Relaxed structures from a DFT study of interstitial Fe in PbS (Fm-3m)

They can include metastable forms and reference structures, such as a clean host or a free molecule. Learned potentials proposed many of the starting structures, and made any amorphous part.

A periodic cell (FePb64S64, charge +2, atomic moments summing to 3.7 μB), relaxed in r2SCAN+rVV10:
129
Lattice="-11.8838 0 11.8838 0 11.8838 11.8838 -11.8838 11.8838 0" pbc="T T T"
S -5.94 5.934 2.938
S -8.918 8.909 2.931
S -2.979 2.967 2.972
Pb -0.009 2.972 2.974
Pb -8.915 5.94 2.999
Pb -2.974 5.924 2.965
Pb -5.952 8.903 2.998
S -11.891 11.88 2.972
Pb -8.934 11.883 2.963
S -5.955 2.935 5.945
Pb -8.921 2.984 5.942
Pb -2.977 2.961 5.926
Pb -11.873 5.939 5.946
Pb -5.95 5.931 5.936
S -2.938 5.938 5.938
S -11.941 8.909 5.945
Pb -8.931 8.913 5.922
Pb -3.004 8.906 5.941
S -14.865 11.871 5.947
Pb -11.901 11.885 5.925
S -8.916 11.911 5.947
Pb -5.954 11.859 5.944
Pb -8.918 14.847 5.947
S -11.89 14.86 5.947
S -8.89 5.962 5.966
S -5.991 8.882 5.974
Pb -11.89 17.825 5.954
Pb -8.916 0.018 8.903
S -8.918 2.939 8.912
Pb -5.955 2.989 8.909
S -11.921 5.935 8.925
Pb -8.919 5.931 8.914
Pb -3.011 5.939 8.907
S -5.976 5.962 8.889
S -14.77 8.924 8.927
Pb -11.855 8.899 8.909
S -8.875 8.879 8.87
Pb -5.938 8.913 8.924
S -2.939 8.909 8.912
Pb -0.023 8.904 8.899
Pb -8.917 11.842 8.906
S -17.824 11.943 8.925
Pb -14.815 11.927 8.911
S -11.887 11.87 8.909
S -5.951 11.909 8.914
Pb -2.973 11.883 8.924
Pb -11.945 14.793 8.909
S -8.93 14.778 8.926
Pb -5.956 14.833 8.905
S -14.865 14.857 8.911
S -11.969 17.804 8.943
Pb -17.576 9.134 9.12
Pb -9.184 17.562 9.143
S -11.89 2.966 11.886
Pb -8.933 2.961 11.891
S -14.881 5.941 11.869
Pb -11.898 5.924 11.893
S -8.928 5.935 11.922
Pb -5.96 5.943 11.863
S -17.82 8.919 11.95
Pb -14.815 8.905 11.93
S -11.885 8.903 11.882
Pb -8.916 8.898 11.85
S -5.949 8.912 11.926
Pb -2.974 8.921 11.892
S -20.8 11.867 11.88
Pb -17.836 11.923 11.928
S -14.859 11.883 11.887
Pb -11.9 11.882 11.889
S -8.916 11.872 11.883
Pb -5.937 11.882 11.892
S -2.978 11.879 11.885
Pb -0.007 11.875 11.882
Pb -14.862 14.843 11.891
S -11.894 14.845 11.887
Pb -8.921 14.794 11.933
S -17.838 14.856 11.884
S -5.953 14.865 11.878
Pb -2.982 14.854 11.884
S -14.874 17.826 11.874
Pb -11.945 17.822 11.937
Pb -5.963 17.826 11.888
S -11.877 20.787 11.874
Pb -8.912 20.784 11.891
S -8.942 17.806 11.952
Pb -11.933 8.904 14.814
S -8.927 8.92 14.765
Pb -14.859 11.886 14.847
Pb -8.92 11.921 14.809
Pb -17.834 14.808 14.816
S -17.81 17.809 14.78
Pb -14.82 17.821 14.813
Pb -11.9 20.806 14.846
S -11.873 5.941 14.876
S -14.864 8.905 14.86
S -17.837 11.873 14.859
S -11.892 11.881 14.852
S -5.952 11.866 14.865
Pb -2.981 11.88 14.854
S -14.861 14.848 14.853
Pb -11.902 14.843 14.85
Pb -5.937 14.845 14.851
S -20.801 14.859 14.862
S -8.918 14.856 14.86
Pb -20.792 17.821 14.857
S -11.876 17.826 14.872
Pb -17.842 20.787 14.867
S -14.871 20.789 14.867
Pb -9.115 9.101 17.583
Pb -17.637 17.634 17.607
S -11.965 8.918 17.818
S -14.861 11.876 17.831
Pb -11.933 11.917 17.825
S -8.923 11.937 17.82
Pb -5.958 11.875 17.833
S -17.829 14.793 17.823
Pb -14.824 14.808 17.823
S -11.892 14.854 17.83
S -14.79 17.813 17.808
Pb -14.869 20.787 17.833
S -20.673 17.922 17.948
S -17.977 20.685 17.965
Fe -19.367 19.298 19.448
S -17.928 17.91 20.684
S -20.708 20.716 20.698
S -11.884 11.867 20.794
Pb -11.899 14.843 20.806
S -14.87 14.862 20.794
Pb -14.845 17.821 20.781

A periodic cell (FePb64S64, charge +2, atomic moments summing to 3.6 μB), relaxed in r2SCAN+rVV10:
129
Lattice="-11.8838 0 11.8838 0 11.8838 11.8838 -11.8838 11.8838 0" pbc="T T T"
Pb -5.953 5.943 0.015
Pb -8.915 8.899 0.018
S -5.947 5.937 2.933
S -8.921 8.909 2.938
S -2.977 2.966 2.97
Pb -0.01 2.964 2.974
Pb -8.924 5.938 2.996
Pb -2.972 5.921 2.968
Pb -5.954 8.908 2.989
S -11.893 11.88 2.971
Pb -8.935 11.885 2.964
S -5.947 2.92 5.943
Pb -8.914 2.988 5.948
Pb -2.972 2.96 5.924
Pb -11.873 5.937 5.94
Pb -5.943 5.927 5.927
S -2.936 5.936 5.944
Pb -0.007 5.941 5.945
S -11.936 8.91 5.943
Pb -8.918 8.915 5.934
Pb -2.992 8.904 5.946
S -14.872 11.869 5.947
Pb -11.9 11.885 5.926
S -8.921 11.919 5.943
Pb -5.957 11.855 5.944
S -11.881 14.86 5.949
S -8.886 5.965 5.971
S -5.976 8.878 5.968
Pb -8.916 14.859 5.953
Pb -8.917 0.018 8.898
S -8.923 2.935 8.918
Pb -5.959 3.002 8.908
Pb -14.838 5.937 8.905
S -11.923 5.934 8.916
Pb -8.928 5.926 8.919
Pb -3.015 5.941 8.913
S -5.98 5.973 8.869
S -14.777 8.92 8.922
Pb -11.865 8.902 8.908
S -8.893 8.88 8.878
Pb -5.948 8.917 8.915
S -2.95 8.911 8.917
Pb -0.038 8.906 8.903
Pb -8.915 11.84 8.906
Pb -14.808 11.927 8.912
S -11.885 11.872 8.91
S -5.946 11.912 8.916
Pb -2.971 11.884 8.925
S -17.82 11.969 8.924
Pb -11.951 14.794 8.913
S -8.937 14.764 8.928
Pb -5.954 14.826 8.904
S -14.872 14.855 8.909
S -11.974 17.805 8.926
Pb -17.572 9.165 9.107
Pb -9.188 17.549 9.13
S -11.895 2.965 11.886
Pb -8.934 2.963 11.895
S -14.869 5.94 11.876
Pb -11.891 5.924 11.892
S -8.919 5.937 11.915
Pb -5.955 5.941 11.856
S -17.824 8.918 11.941
Pb -14.815 8.904 11.929
S -11.887 8.901 11.881
Pb -8.913 8.898 11.861
S -5.949 8.907 11.922
Pb -2.976 8.922 11.892
S -20.801 11.869 11.873
Pb -17.835 11.924 11.933
S -14.859 11.88 11.888
Pb -11.897 11.88 11.892
S -8.915 11.872 11.881
Pb -5.936 11.88 11.895
S -2.978 11.881 11.886
Pb -14.861 14.842 11.893
S -11.895 14.846 11.89
Pb -8.919 14.797 11.935
S -17.839 14.854 11.88
S -5.954 14.856 11.876
Pb -2.986 14.851 11.885
S -14.868 17.826 11.883
Pb -11.941 17.824 11.93
S -8.931 17.807 11.94
S -11.886 20.788 11.878
Pb -11.891 23.758 11.884
Pb -11.933 8.907 14.811
S -8.929 8.919 14.767
Pb -14.855 11.887 14.85
Pb -8.92 11.916 14.809
Pb -17.831 14.808 14.809
S -17.826 17.811 14.765
Pb -14.828 17.821 14.819
Pb -11.898 20.807 14.849
S -11.882 5.939 14.868
Pb -8.919 5.942 14.86
S -14.864 8.903 14.859
Pb -5.955 8.905 14.856
S -17.836 11.875 14.861
S -11.893 11.88 14.853
S -5.952 11.871 14.866
Pb -2.981 11.881 14.855
S -14.86 14.848 14.853
Pb -11.902 14.839 14.853
Pb -5.934 14.842 14.85
S -20.801 14.859 14.869
S -8.917 14.851 14.862
S -11.89 17.824 14.86
S -14.866 20.79 14.862
Pb -9.101 9.098 17.588
Pb -17.649 17.635 17.596
S -11.955 8.912 17.819
S -14.865 11.877 17.832
Pb -11.933 11.913 17.824
S -8.925 11.944 17.817
S -17.83 14.784 17.818
Pb -14.823 14.813 17.823
S -11.889 14.85 17.834
S -14.798 17.817 17.822
Pb -14.861 20.786 17.831
Pb -17.843 23.753 17.833
S -20.68 17.956 17.938
S -17.967 20.658 17.951
Fe -19.34 19.299 19.5
S -17.918 17.912 20.702
S -20.725 20.706 20.705
S -11.88 11.868 20.794
Pb -11.897 14.842 20.808
S -14.872 14.86 20.794

A periodic cell (FePb64S64, atomic moments summing to 2.3 μB), relaxed in r2SCAN+rVV10:
129
Lattice="-11.8838 0 11.8838 0 11.8838 11.8838 -11.8838 11.8838 0" pbc="T T T"
S -2.98 2.961 2.943
S -5.945 5.937 2.97
S -8.924 8.898 2.955
Pb -5.952 8.903 2.956
S -11.886 11.881 2.964
Pb -8.924 11.872 2.956
S -5.943 2.965 5.936
Pb -2.975 2.968 5.923
S -8.909 5.937 5.935
Pb -5.951 5.935 5.928
S -11.885 8.915 5.934
Pb -8.924 8.903 5.928
S -5.939 8.908 5.94
Pb -2.984 8.898 5.937
S -14.86 11.88 5.937
Pb -11.89 11.877 5.931
S -8.916 11.883 5.94
Pb -5.954 11.872 5.926
Pb -8.93 14.842 5.938
S -2.975 5.937 5.965
S -11.887 14.849 5.96
S -11.803 6.015 8.69
S -11.863 17.843 8.848
S -8.936 2.961 8.899
Pb -5.956 2.968 8.905
S -5.915 5.937 8.903
Pb -2.994 5.93 8.886
Pb -8.935 5.951 8.887
S -14.864 8.889 8.9
Pb -11.877 8.894 8.885
S -8.917 8.907 8.882
Pb -5.943 8.898 8.895
S -2.979 8.896 8.9
S -17.826 11.881 8.902
Pb -14.86 11.871 8.904
S -11.887 11.907 8.898
Pb -8.932 11.884 8.895
S -5.947 11.876 8.904
Pb -2.994 11.867 8.886
S -14.871 14.838 8.892
Pb -11.899 14.838 8.885
S -8.929 14.845 8.9
Pb -5.961 14.834 8.886
Pb -8.948 17.823 8.896
Pb -11.888 20.768 8.896
Pb -12.385 5.448 11.38
Pb -8.935 2.952 11.887
Pb -5.96 5.943 11.879
S -9.001 5.963 11.901
S -11.864 8.836 11.899
S -17.829 8.915 11.877
Pb -14.88 8.895 11.888
S -5.89 8.905 11.885
Pb -8.866 8.963 11.855
S -20.799 11.882 11.877
Pb -17.832 11.877 11.873
S -14.865 11.908 11.876
Pb -11.884 11.869 11.88
S -8.927 11.934 11.885
Pb -5.951 11.877 11.876
S -2.99 11.904 11.876
S -17.802 14.849 11.875
Pb -14.878 14.839 11.865
S -11.865 14.801 11.897
Pb -8.948 14.847 11.875
S -5.922 14.841 11.874
Pb -3.05 14.78 11.863
S -14.916 17.844 11.9
Pb -11.906 17.808 11.858
S -8.996 17.84 11.892
Pb -6.032 17.824 11.875
S -11.869 20.722 11.894
Pb -14.867 20.769 11.876
Pb -8.931 20.783 11.876
Pb -11.885 23.682 11.879
S -11.807 2.76 11.954
S -15.076 6.018 11.961
Fe -10.847 6.992 12.915
Pb -11.877 2.953 14.828
Pb -14.876 5.951 14.829
S -11.862 5.963 14.762
S -14.881 8.908 14.847
S -8.926 8.899 14.838
S -17.823 11.883 14.846
Pb -14.868 11.884 14.832
S -11.878 11.934 14.837
S -5.939 11.883 14.846
Pb -2.973 11.882 14.848
S -20.799 14.825 14.847
Pb -17.825 14.842 14.833
S -14.862 14.845 14.834
Pb -11.887 14.847 14.816
S -8.918 14.844 14.845
Pb -5.946 14.853 14.848
S -17.778 17.829 14.843
Pb -14.868 17.823 14.816
S -11.87 17.839 14.768
Pb -8.931 17.823 14.833
S -14.865 20.789 14.845
Pb -11.887 20.784 14.833
Pb -5.941 8.916 14.852
Pb -11.909 8.964 14.898
Pb -8.911 11.889 14.852
Pb -20.752 17.8 14.895
Pb -11.888 17.824 17.733
Pb -11.885 5.943 17.803
Pb -8.911 8.915 17.822
S -14.858 11.876 17.816
Pb -11.887 11.876 17.812
S -8.916 11.883 17.823
Pb -5.947 11.88 17.816
S -17.832 14.85 17.815
Pb -14.877 14.835 17.802
S -11.889 14.841 17.84
Pb -8.915 14.853 17.817
Pb -17.836 17.822 17.811
S -14.867 17.82 17.843
S -17.823 20.792 17.823
Pb -14.857 20.796 17.818
S -11.877 8.905 17.873
S -20.803 17.83 17.869
Pb -11.9 14.779 20.713
Pb -14.934 17.811 20.714
S -11.888 11.903 20.774
Pb -8.915 11.882 20.79
S -14.885 14.823 20.762
S -17.804 17.82 20.78
S -20.802 20.789 20.783
Pb -17.829 20.796 20.789

A periodic cell (FePb64S64, charge +1, atomic moments summing to 2.9 μB), relaxed in r2SCAN+rVV10:
129
Lattice="-11.8838 0 11.8838 0 11.8838 11.8838 -11.8838 11.8838 0" pbc="T T T"
Pb -8.894 8.908 0.03
S -5.926 5.936 2.926
Pb -5.917 2.965 2.966
S -2.954 2.965 2.969
Pb -8.897 5.939 3.01
Pb -11.877 8.917 2.972
S -8.893 8.906 2.957
Pb -5.93 8.903 2.981
Pb -14.842 11.878 2.969
S -11.867 11.88 2.971
S -5.928 2.923 5.942
Pb -8.892 2.99 5.949
Pb -5.922 5.936 5.933
S -2.904 5.935 5.94
S -11.899 8.905 5.944
Pb -8.897 8.91 5.943
Pb -2.967 8.903 5.946
Pb -17.817 11.872 5.948
S -14.837 11.876 5.941
Pb -11.877 11.88 5.929
S -8.891 11.916 5.944
Pb -5.934 11.872 5.947
Pb -14.839 14.845 5.929
S -11.868 14.85 5.942
Pb -11.866 5.946 5.951
S -8.854 5.97 5.963
S -5.947 8.872 5.968
Pb -8.896 0.032 8.909
Pb -11.883 2.966 8.921
S -8.895 2.961 8.912
Pb -5.938 2.988 8.905
S -11.888 5.935 8.919
Pb -8.905 5.938 8.916
Pb -2.995 5.941 8.91
S -5.945 5.97 8.873
S -14.728 8.906 8.906
Pb -11.844 8.892 8.902
S -8.852 8.887 8.875
Pb -5.927 8.912 8.91
S -2.932 8.91 8.914
Pb -0.012 8.909 8.907
Pb -8.891 11.835 8.907
Pb -14.809 11.906 8.907
S -11.868 11.876 8.911
S -5.924 11.918 8.909
S -17.81 11.96 8.91
S -14.841 14.848 8.909
Pb -11.928 14.795 8.91
S -8.898 14.765 8.918
S -11.934 17.813 8.933
Pb -17.6 9.081 9.044
Pb -9.144 17.552 9.16
Pb -14.846 2.968 11.882
S -11.871 2.966 11.884
Pb -17.815 5.948 11.868
S -14.849 5.937 11.876
Pb -11.876 5.927 11.886
S -8.9 5.938 11.907
Pb -5.939 5.945 11.877
S -17.811 8.906 11.946
Pb -14.81 8.902 11.912
S -11.87 8.901 11.89
Pb -8.889 8.894 11.859
S -5.925 8.907 11.921
Pb -23.756 11.879 11.883
S -20.781 11.876 11.882
Pb -17.816 11.906 11.913
S -14.837 11.88 11.884
Pb -11.877 11.877 11.892
S -8.894 11.875 11.886
Pb -5.917 11.881 11.888
S -2.956 11.88 11.882
S -17.817 14.848 11.885
Pb -14.846 14.845 11.889
S -11.873 14.845 11.887
Pb -8.9 14.793 11.94
Pb -20.794 14.852 11.892
S -5.928 14.853 11.88
S -14.849 17.823 11.884
Pb -11.928 17.823 11.938
Pb -14.844 20.801 11.892
S -11.868 20.791 11.885
S -8.912 17.812 11.953
Pb -14.839 5.929 14.848
Pb -11.899 8.902 14.825
S -8.888 8.907 14.75
Pb -8.896 11.907 14.82
Pb -17.814 14.832 14.834
S -17.804 17.819 14.78
Pb -14.83 17.823 14.841
S -11.863 5.937 14.865
S -14.831 8.904 14.85
Pb -20.79 11.884 14.853
S -17.811 11.881 14.85
Pb -14.839 11.88 14.854
S -11.867 11.878 14.854
S -5.926 11.876 14.855
S -14.838 14.847 14.852
Pb -11.879 14.842 14.856
S -8.896 14.847 14.856
Pb -23.753 14.852 14.855
S -20.779 14.85 14.856
Pb -20.77 17.82 14.865
S -11.868 17.822 14.866
Pb -17.81 20.785 14.864
S -14.834 20.79 14.853
Pb -9.031 9.087 17.614
Pb -17.709 17.723 17.718
S -11.925 8.906 17.831
S -14.833 11.882 17.828
Pb -11.903 11.907 17.828
S -8.891 11.962 17.828
S -17.809 14.781 17.824
Pb -14.821 14.831 17.826
S -11.869 14.847 17.831
Pb -20.772 14.856 17.828
Pb -23.739 17.832 17.827
S -14.762 17.82 17.821
Pb -14.85 20.785 17.823
S -20.668 17.919 17.895
S -17.902 20.679 17.929
Fe -19.528 19.368 19.536
S -17.873 17.922 20.692
Pb -14.842 11.886 20.802
S -11.866 11.876 20.796
Pb -17.817 14.859 20.783
S -14.841 14.851 20.795
Pb -14.854 17.821 20.783
S -20.76 20.789 20.785

A periodic cell (FePb64S64, charge +3, atomic moments summing to 4.4 μB), relaxed in r2SCAN+rVV10:
129
Lattice="-11.8838 0 11.8838 0 11.8838 11.8838 -11.8838 11.8838 0" pbc="T T T"
Pb -5.953 5.944 0.032
Pb -8.916 8.909 0.03
S -5.947 5.941 2.918
S -8.921 8.913 2.916
S -2.979 2.97 2.964
Pb -0.01 2.968 2.963
Pb -8.927 5.936 2.993
Pb -2.97 5.923 2.954
Pb -5.949 8.917 2.995
S -11.893 11.883 2.964
Pb -5.959 0.033 5.943
S -5.951 2.922 5.938
Pb -8.924 3 5.932
Pb -2.97 2.959 5.918
Pb -11.864 5.937 5.93
Pb -5.947 5.934 5.932
S -2.926 5.943 5.936
Pb -0.048 5.943 5.937
Pb -14.827 8.909 5.94
S -11.941 8.913 5.935
Pb -8.924 8.918 5.932
Pb -3.008 8.916 5.933
S -14.871 11.874 5.942
Pb -11.908 11.892 5.916
S -8.919 11.937 5.937
Pb -5.951 11.851 5.934
Pb -8.918 14.818 5.939
S -11.884 14.863 5.941
S -8.875 5.984 5.982
S -5.991 8.874 5.981
Pb -8.913 0.034 8.897
S -8.919 2.922 8.906
Pb -5.949 3.003 8.908
Pb -14.825 5.945 8.903
S -11.939 5.941 8.91
Pb -8.925 5.935 8.91
Pb -3.01 5.938 8.91
S -5.991 5.986 8.866
S -14.771 8.922 8.918
Pb -11.863 8.917 8.907
S -8.877 8.874 8.867
Pb -5.947 8.92 8.91
S -2.924 8.915 8.909
Pb -0.043 8.909 8.902
Pb -14.805 11.938 8.906
S -11.883 11.878 8.902
Pb -8.923 11.851 8.905
S -5.945 11.938 8.912
S -17.82 11.976 8.921
Pb -11.948 14.799 8.905
S -8.926 14.767 8.916
Pb -5.954 14.821 8.903
S -14.866 14.861 8.902
S -11.978 17.816 8.919
Pb -17.569 9.177 9.172
Pb -9.179 17.563 9.165
Pb -5.946 5.938 11.847
Pb -8.924 8.916 11.848
S -11.893 2.969 11.878
Pb -8.939 2.959 11.887
S -14.873 5.948 11.867
Pb -11.903 5.922 11.886
S -8.921 5.942 11.931
Pb -14.806 8.914 11.934
S -11.885 8.906 11.872
S -5.947 8.915 11.933
Pb -2.967 8.931 11.889
S -20.798 11.874 11.869
Pb -17.833 11.937 11.935
S -14.859 11.886 11.882
Pb -11.902 11.891 11.884
S -8.914 11.878 11.873
Pb -5.932 11.894 11.891
S -2.977 11.885 11.879
Pb -0.009 11.882 11.876
Pb -14.855 14.845 11.885
Pb -8.922 14.799 11.932
S -17.838 14.861 11.874
S -11.894 14.851 11.88
S -5.955 14.866 11.87
Pb -2.981 14.854 11.877
S -14.868 17.831 11.872
Pb -11.945 17.824 11.93
S -11.881 20.791 11.87
S -17.822 8.922 11.97
S -8.928 17.818 11.969
Pb -8.92 5.943 14.809
Pb -11.949 8.912 14.792
S -8.929 8.923 14.761
Pb -5.954 8.91 14.814
Pb -20.824 11.892 14.832
Pb -14.856 11.891 14.838
S -11.894 11.885 14.847
Pb -8.923 11.935 14.79
Pb -2.981 11.882 14.848
Pb -17.834 14.799 14.793
Pb -11.903 14.845 14.837
Pb -5.934 14.843 14.837
S -14.861 14.852 14.847
S -17.821 17.815 14.762
Pb -14.811 17.824 14.795
Pb -11.905 20.813 14.836
S -11.879 5.946 14.861
S -14.868 8.907 14.856
S -17.838 11.877 14.857
S -5.954 11.873 14.862
S -20.8 14.863 14.856
S -8.916 14.859 14.853
S -11.884 17.831 14.857
S -14.87 20.791 14.859
Pb -9.18 9.171 17.56
Pb -17.576 17.563 17.561
S -11.98 8.922 17.811
S -14.867 11.878 17.826
Pb -11.95 11.935 17.817
S -8.927 11.974 17.813
S -17.824 14.766 17.814
Pb -14.808 14.799 17.818
S -11.887 14.859 17.824
S -14.772 17.818 17.812
S -20.648 17.985 17.977
S -17.982 20.649 17.976
Fe -19.313 19.316 19.313
S -17.979 17.984 20.645
S -20.649 20.65 20.643
Pb -14.849 11.895 20.808
S -11.878 11.874 20.786
Pb -11.904 14.843 20.806
S -14.87 14.865 20.785

A periodic cell (FePb64S64, charge +2, atomic moments summing to 3.7 μB), relaxed in r2SCAN+rVV10:
129
Lattice="-11.8838 0 11.8838 0 11.8838 11.8838 -11.8838 11.8838 0" pbc="T T T"
S -2.972 2.97 2.973
Pb -8.905 5.951 2.964
S -5.93 5.963 2.972
S -8.886 8.923 2.985
Pb -14.85 11.888 3.011
S -11.886 11.884 2.98
S -5.932 3.023 5.939
S -2.956 5.876 5.927
S -8.898 5.963 5.939
Pb -5.932 5.958 5.938
Pb -14.84 8.906 5.936
S -11.825 8.921 5.931
Pb -8.902 8.923 5.946
Pb -11.919 11.89 5.939
S -8.996 11.903 5.924
Pb -14.856 14.841 5.942
S -11.882 14.855 5.94
S -14.886 11.859 5.981
S -5.797 9.046 6.077
Fe -4.451 10.637 7.432
S -3.095 9.047 8.781
S -5.848 11.822 8.828
Pb -11.828 3.03 8.902
S -8.899 2.973 8.9
Pb -8.946 5.911 8.907
S -5.94 5.877 8.914
Pb -14.847 5.973 8.906
S -11.877 5.957 8.901
Pb -2.966 5.957 8.903
Pb -17.818 8.906 8.913
S -14.87 8.946 8.887
Pb -11.89 8.921 8.906
S -8.963 8.91 8.922
Pb -20.748 11.89 8.908
S -17.776 11.861 8.872
Pb -14.833 11.903 8.922
S -11.841 11.894 8.912
Pb -8.929 11.882 8.906
Pb -17.814 14.84 8.9
S -8.898 14.85 8.903
S -14.847 14.903 8.91
Pb -11.877 14.871 8.918
S -11.88 17.847 8.902
Pb -8.909 17.83 8.921
Pb -6.106 8.694 9.081
Pb -17.818 11.891 11.837
Pb -14.853 3.029 11.928
S -11.877 2.98 11.879
Pb -8.913 2.988 11.88
Pb -11.871 5.947 11.883
S -8.906 5.947 11.879
S -14.851 5.957 11.874
S -17.823 8.923 11.93
Pb -14.849 8.921 11.866
S -11.883 8.925 11.87
Pb -8.943 8.917 11.916
S -5.944 8.912 11.943
Pb -2.971 8.925 11.88
Pb -23.705 11.888 11.937
S -20.778 11.886 11.873
S -14.844 11.896 11.916
Pb -11.873 11.9 11.883
S -8.89 11.886 11.867
Pb -5.932 11.882 11.902
S -5.934 14.85 11.871
S -17.815 14.857 11.873
Pb -14.837 14.873 11.878
S -11.879 14.86 11.876
Pb -8.905 14.861 11.873
Pb -17.82 17.792 11.917
S -14.85 17.849 11.871
Pb -11.878 17.835 11.876
S -8.905 17.832 11.877
Pb -5.949 17.831 11.882
S -11.89 20.807 11.864
Pb -8.911 20.784 11.887
S -2.946 11.905 11.975
Pb -11.877 2.987 14.843
Pb -14.847 5.912 14.81
S -11.874 5.945 14.846
Pb -8.914 5.946 14.841
S -14.832 8.908 14.794
Pb -11.839 8.916 14.812
Pb -20.848 11.887 14.794
S -17.834 11.904 14.762
Pb -14.851 11.881 14.827
Pb -8.913 11.902 14.844
S -5.937 11.894 14.82
S -20.793 14.862 14.847
Pb -17.82 14.913 14.795
Pb -11.882 14.861 14.849
S -8.908 14.86 14.847
Pb -5.952 14.872 14.843
Pb -14.833 17.829 14.844
S -11.876 17.831 14.848
S -14.835 20.802 14.812
Pb -11.869 20.783 14.845
Pb -17.809 8.922 14.852
S -8.893 8.926 14.861
S -11.89 11.886 14.866
S -14.853 14.847 14.86
S -17.813 17.839 14.851
Pb -17.813 20.804 14.867
Pb -18.093 12.091 17.547
Pb -14.675 8.698 17.65
S -11.813 8.91 17.808
Pb -11.854 11.881 17.825
S -8.939 11.894 17.821
Pb -5.949 11.905 17.806
S -11.884 14.849 17.822
Pb -20.844 14.912 17.82
S -17.827 14.912 17.811
Pb -14.858 14.877 17.827
Pb -8.913 14.873 17.803
Pb -23.722 17.794 17.817
S -20.786 17.837 17.825
S -14.847 17.805 17.819
Pb -11.872 17.83 17.803
Pb -17.819 17.858 17.818
Pb -20.771 20.804 17.825
S -14.934 11.815 17.913
S -17.784 20.833 17.855
Pb -11.874 8.925 20.785
S -11.783 11.905 20.81
Pb -17.812 14.879 20.781
S -14.835 14.912 20.805
S -17.815 17.808 20.791
S -20.829 20.804 20.803
Pb -14.568 12.094 21.072

A periodic cell (FePb27S27, charge +2, atomic moments summing to 3.7 μB), relaxed in r2SCAN+rVV10 with forces of up to 0.15 eV/Å left:
55
Lattice="8.9129 0 -8.9129 0 8.9129 -8.9129 8.9129 8.9129 0" pbc="T T T"
Pb 14.749 14.67 -17.739
Pb 9.362 9.267 -17.428
S 11.871 11.863 -14.91
S 14.84 14.838 -14.899
Pb 5.981 8.91 -14.837
Pb 8.954 11.916 -14.806
Pb 11.946 14.846 -14.846
S 8.873 8.902 -14.709
Pb 14.648 9.009 -12.139
S 8.906 5.909 -11.961
S 5.912 8.923 -11.969
S 14.836 11.898 -11.952
Pb 9.057 14.661 -12.048
Pb 5.983 5.933 -11.891
Pb 3.036 8.906 -11.89
Pb 8.927 8.895 -11.862
S 11.841 8.909 -11.945
S 8.909 11.834 -11.907
Pb 11.94 11.9 -11.886
S 11.887 14.841 -11.946
S 8.816 15.105 -9.057
S 5.907 5.891 -8.971
S 11.847 5.943 -8.966
S 3.171 8.903 -8.995
S 14.975 8.875 -9.011
S 5.968 11.816 -8.973
S 11.906 11.876 -8.963
Pb 6.003 2.98 -8.927
S 8.928 3.151 -8.949
Pb 3.056 5.93 -8.913
Pb 8.971 5.971 -8.903
Pb 6.013 8.889 -8.947
Pb 11.921 8.934 -8.883
S 9.03 9.07 -8.856
Pb 3.07 11.917 -8.915
Pb 8.994 11.913 -8.88
S 5.945 2.954 -6.008
S 2.96 5.948 -5.995
S 8.907 5.943 -6.026
S 5.919 8.901 -6.041
Pb 8.983 8.932 -5.955
S 11.874 8.908 -5.988
S 8.911 11.881 -5.966
Pb 3.029 2.985 -5.936
Pb 0.047 5.935 -5.9
Pb 5.976 5.907 -5.917
Pb 3.038 8.905 -5.928
Pb 5.989 11.895 -5.941
Pb 0.035 2.985 -2.954
S 2.959 2.956 -3.011
Pb 5.966 2.996 -3
Pb 3.056 5.909 -2.983
S 5.954 5.978 -3.009
S 8.882 8.896 -2.913
Fe 7.711 7.872 -1.276

A periodic cell (FePb27S27, atomic moments summing to 2.5 μB), relaxed in r2SCAN+rVV10 with forces of up to 0.16 eV/Å left:
55
Lattice="8.9129 0 -8.9129 0 8.9129 -8.9129 8.9129 8.9129 0" pbc="T T T"
Pb 8.93 8.888 -17.754
S 11.858 11.734 -14.892
S 14.93 14.818 -14.862
Pb 8.952 6.002 -14.845
S 8.824 8.943 -14.78
Pb 11.842 8.876 -14.838
Pb 8.929 11.83 -14.793
Pb 14.847 11.921 -14.819
Pb 12.045 14.684 -14.773
Pb 14.849 17.819 -14.847
S 8.915 5.921 -11.982
S 11.865 8.879 -11.954
Pb 5.961 5.941 -11.853
Pb 2.994 8.9 -11.872
S 5.924 8.862 -11.893
S 14.817 11.844 -11.903
S 8.873 11.855 -11.891
S 11.878 14.836 -11.852
Pb 8.952 3.001 -11.801
Pb 8.933 8.91 -11.842
Pb 14.82 8.899 -11.81
Pb 5.976 11.859 -11.843
Pb 11.914 11.886 -11.835
Pb 8.941 14.841 -11.821
Pb 8.864 5.801 -9.044
S 3.041 8.961 -8.986
Pb 11.996 8.988 -8.977
S 8.865 14.744 -8.958
S 8.917 2.836 -8.917
Pb 5.972 2.964 -8.869
S 5.878 5.924 -8.909
Pb 2.983 5.951 -8.886
S 11.828 6.036 -8.878
Pb 5.954 8.905 -8.898
S 14.935 8.881 -8.92
Pb 3.013 11.873 -8.895
S 5.934 11.862 -8.922
Pb 8.95 11.887 -8.875
S 11.886 11.959 -8.944
Pb 5.961 14.826 -8.911
S 9.013 8.746 -8.824
Fe 10.021 7.526 -7
S 5.911 2.931 -5.958
S 8.892 5.889 -5.962
S 11.791 8.768 -6.048
S 8.886 12.046 -5.97
Pb 3.002 2.972 -5.908
S 3.001 5.822 -5.917
Pb 5.908 5.934 -5.913
S 5.807 8.851 -5.941
Pb 8.584 9.303 -5.587
S 2.93 2.948 -2.995
S 5.935 5.896 -2.974
Pb 3.015 5.92 -2.929
S 8.887 8.865 -2.835
